DFT results

Sb2RuCoO6 (space group P4mm, tetragonal), at 1 GPa by DFT (LDA) (remark: doubtful: it relaxed to a cell whose proportions differ from the given one's by over 8%) -> volume 11.3 Å³ per atom
strontium titanium oxide SrTiO3 (space group Amm2, orthorhombic) by DFT-r2SCAN (remark: doubtful: it includes the strain energy of another functional's geometry) -> total energy with respect to the P4mm structure -0.08 meV/atom
gallium tin nitride GaSnN2 (space group R-3m, rhombohedral), at 7.5 GPa by DFT-PBE -> DOS near EF (about ±0.2 eV) 0.221 states/eV per atom, ⟨vF⟩ 8.452 10⁵ m/s
lead zirconium oxide PbZrO3 (space group P4mm, tetragonal), +3.6% biaxial strain in the (100) plane by rVV10 -> volume 15.7 Å³ per atom; vs lab value: unstrained PbZrO3 (Pbam): volume 14.27 Å³/atom (100 K, diffraction)
MgCdGe2P4 (space group I-4, tetragonal), +2.4% biaxial strain in the (001) plane by vdW-DF -> electron effective mass 0.14 mₑ
Cd4Se3Te (space group Cm, monoclinic) by DFT-r2SCAN -> volume 30.4 Å³ per atom
InGaO3 (space group P63/mmc) by DFT-PBE -> formation energy per atom -1.69 eV per atom
Cu-Ni compound CuNi (space group R-3m, rhombohedral), on the lattice of PdNi by revTPSS -> ⟨vF⟩ 3.125 10⁵ m/s, highest spin moment of any atom 0.232 μ_B